First-principles data

[DFT (PBE)] Tl₂TeCl₆ (Fm3̄m, cubic): atomic volume = 31.2 Å^3/atom; vs observed: volume 28.68 Å³/atom (diffraction)
[r2SCAN meta-GGA] EuOF (P4/nmm, tetragonal): net spin moment = 2.00 μ_B/atom
[r2SCAN meta-GGA] double perovskite Sr₂MgReO₆: formation energy = -2.72 eV atom⁻¹
[r²SCAN+U] LiCoPO₄ (I4̄2d, tetragonal): formation energy = -2.20 eV atom⁻¹
[r²SCAN+D4] (SeO₂)(Cl₂)₂ (Fdd2, orthorhombic): atomic volume = 23.9 Å^3/atom
[r2SCAN meta-GGA] Sc₂Te₃ (Fddd, orthorhombic): density = 5.17 g/cm3, cohesive energy per atom = 4.42 eV atom⁻¹; vs observed: Sc2Te3 (phase not stated): density 5.29 g/cm³, cohesive energy 4.38 eV per atom (heats of formation)
[r2SCAN meta-GGA] SrCaTc₂O₆ (Pmn2₁, orthorhombic): density = 5.80 g/cm3, cohesive energy per atom = 5.76 eV atom⁻¹
[r2SCAN meta-GGA] TlMgCl₃ (Pnma, orthorhombic): density = 4.45 g/cm3, E_hull (compound itself excluded from the hull) = -16 meV atom⁻¹, cohesive energy per atom = 3.33 eV atom⁻¹
[DFT-LDA] Ti₃ReFe₄ (Im3̄m, cubic): formation energy = -0.26 eV atom⁻¹
[DFT (PBE)] Cs₂SnO₂S (Cmcm, orthorhombic): net spin moment = 0.00 μ_B/atom
[r2SCAN meta-GGA] Zr₂FeB₃ (P6₃/mmc, hexagonal): density = 5.77 g/cm3, E_hull (compound itself excluded from the hull) = 850 meV atom⁻¹, cohesive energy per atom = 5.77 eV atom⁻¹, density of states at the Fermi energy = 0.48 per eV per atom
[r2SCAN meta-GGA] CsTa₃O₆(SeO₃)₂ (P3̄m1, trigonal): formation energy = -2.32 eV atom⁻¹
[DFT (PBE)] chalcopyrite ZnGeP₂ (I4̄2d, tetragonal): net spin moment = 0.00 μ_B/atom
[r²SCAN+U] Ba₃MnO₄ (P1̄, triclinic): calculated electronic band gap = 2.40 eV
[r2SCAN meta-GGA] Rb₂Pd₅O₁₀ (C2/m, monoclinic), no spin: calculated electronic band gap = 0.92 eV
[HSE06 hybrid DFT] Cs₂InAlH₆ (Fm3̄m, cubic): calculated direct gap E_g^dir = 2.02 eV
[r²SCAN+rVV10] 1T-NbS₂: formation energy = -1.18 eV atom⁻¹; vs observed: NbS2 (phase not stated): formation enthalpy -356 kJ/mol (298.15 K)
[HSE06 hybrid DFT] Li₂BaMg(PO₄)₂ (P3̄, trigonal): calculated direct gap E_g^dir = 7.92 eV, density = 3.88 g/cm3, E_hull (compound itself excluded from the hull) = 7 meV atom⁻¹
[r²SCAN+U] FeCrI₂F₂ (Pmna, orthorhombic): net spin moment = 0.00 μ_B/atom
[r²SCAN+rVV10] Rb₂Mn₃Te₄ (C222, orthorhombic): atomic volume = 32.6 Å^3/atom
[r²SCAN+U] FeO(OH) (P2₁2₁2₁, orthorhombic): density = 2.70 g/cm3, E_hull (compound itself excluded from the hull) = 137 meV atom⁻¹; vs observed: FeO(OH) (goethite (α), Pnma): density 4.3 g/cm³ (natural mineral)
[DFT (PBE)] Ti₃PO₂ (Cmcm, orthorhombic): net spin moment = 0.00 μ_B/atom
[r2SCAN meta-GGA] CuFeF₆ (R3̄, rhombohedral): maximum local magnetic moment = 3.82 Bohr magnetons, J_s = 0.36 T
[DFT (PBE)] Fe₃Ge₂ (R3̄m, rhombohedral): maximum local magnetic moment = 1.77 Bohr magnetons, J_s = 0.87 T, spin polarization ratio at the Fermi energy (absolute value) = 36 %, energy gain of the FM state over the most stable alternative spin configuration = 2 meV per magnetic atom; vs observed: Fe1.5Ge (alloy, Ni2In type, P63/mmc): saturation moment per atom 0.84 μB